Computed values

NdCu2Ge2 (space group I4/mmm)
functional: r²SCAN
remark: 4f moments left out
magnetic moment: 0.00 μB per atom

YNbN2 (space group Pnma)
functional: r²SCAN
shear modulus: 135 GPa
Young's modulus: 337 GPa

monoclinic barium orthotitanate
functional: r²SCAN
volume: 17.8 Å³ per atom
measured: volume 17.61 Å³/atom (diffraction)

ScCo2Si2 (space group I4/mmm), (104) surface, no spin
functional: r²SCAN
surface energy: 2.09 J/m²